DFT results

r2SCAN meta-GGA run on Mg6NiO8 (Cmmm, No. 65) finished: formation enthalpy = -2.5 eV per atom
r2SCAN meta-GGA run on NaBaSn (Imm2) finished: shear elastic modulus = 14 GPa, Young's modulus (Y) = 36 GPa
r2SCAN meta-GGA run on Zr4CO (Pnc2, No. 30) finished: shear elastic modulus = 78 GPa, Young's modulus (Y) = 202 GPa
r2SCAN meta-GGA run on Ti3SnC(021) (Cmcm, No. 63) finished: surface energy = 2.0 J/m²
r2SCAN meta-GGA run on Ti2TaC2 (C2/c), interstitial Mn finished: binding energy (BE) of one additional Mn atom = -3.17 eV, volume change on inserting one Mn atom = 9.4 Å^3, change in the cell's net magnetic moment due to a single manganese interstitial = 1.78 Bohr magnetons
r2SCAN meta-GGA run on rhombohedral Y2Fe17 (R-3m), (11-20) surface finished: surface energy = 2.1 J/m²
r2SCAN meta-GGA run on cubic SrVO3(100) (remark: on the VO2 side of (100), N next to V, H to O) finished: kinetic barrier to dissociation of surface-bound NH3 with the r2SCAN meta-GGA = 0.75 eV, transition-state (TS) energy for NH3 splitting at the r2SCAN level = -0.343 eV, NH3 dissociated-state energy with the fragments next to each other (r2SCAN meta-GGA) = -0.44 eV
r2SCAN meta-GGA run on BaNiAl4(130) (Cmcm, No. 63), spin-paired calculation finished: surface energy = 0.5 J/m²
r2SCAN meta-GGA run on SnIrO4(100) (Cmmm, No. 65) finished: surface energy = 1.2 J/m²
the RPA on formation and cohesion (on r²SCAN's orbitals) run on Cd2TiO4 (Pbam, No. 55) finished: atomisation energy per atom within the random phase approximation (RPA) = 4.43 eV per atom
r2SCAN meta-GGA run on Ta4C3 (R3m, No. 160) finished: calculated density = 14.67 g/cm^3, energy above the lowest-energy combination of other phases = 59 meV atom⁻¹, cohesive energy (E_coh) = 8.47 eV per atom, total density of states (TDOS) at EF = 0.19 per eV per atom
r2SCAN meta-GGA run on NaSr3RuO6 (R-3c, No. 167) finished: V/N = 14 Å³/atom [experiment: volume 13.94 Å³/atom (diffraction)]
r2SCAN meta-GGA run on V4GaAlN2 (P-6m2, No. 187), neutral nitrogen vacancy (Vac(N)), N-rich finished: defect formation enthalpy ΔHf = 2.9 eV
DD-r²SCANH with spin-orbit coupling run on ordered In1.5Ga0.5O3 (Ia-3, No. 206) finished: calculated band gap = 3.7 eV
r2SCAN meta-GGA run on W, Pd as a dilute alloying solute finished: heat of solution of palladium on the tungsten sublattice = 1.49 eV, W-site substitutional solution enthalpy of Pd at solute saturation = 1.61 eV, Pd_W defect relaxation volume ΔV_rel = -0.6 Å^3
r²SCAN+rVV10 run on ordered Hg0.25Zn0.75Te (Pmn2_1, No. 31) finished: calculated density = 6.36 g/cm^3, energy above the lowest-energy combination of other phases = 9 meV atom⁻¹, cohesive energy (E_coh) = 2.41 eV per atom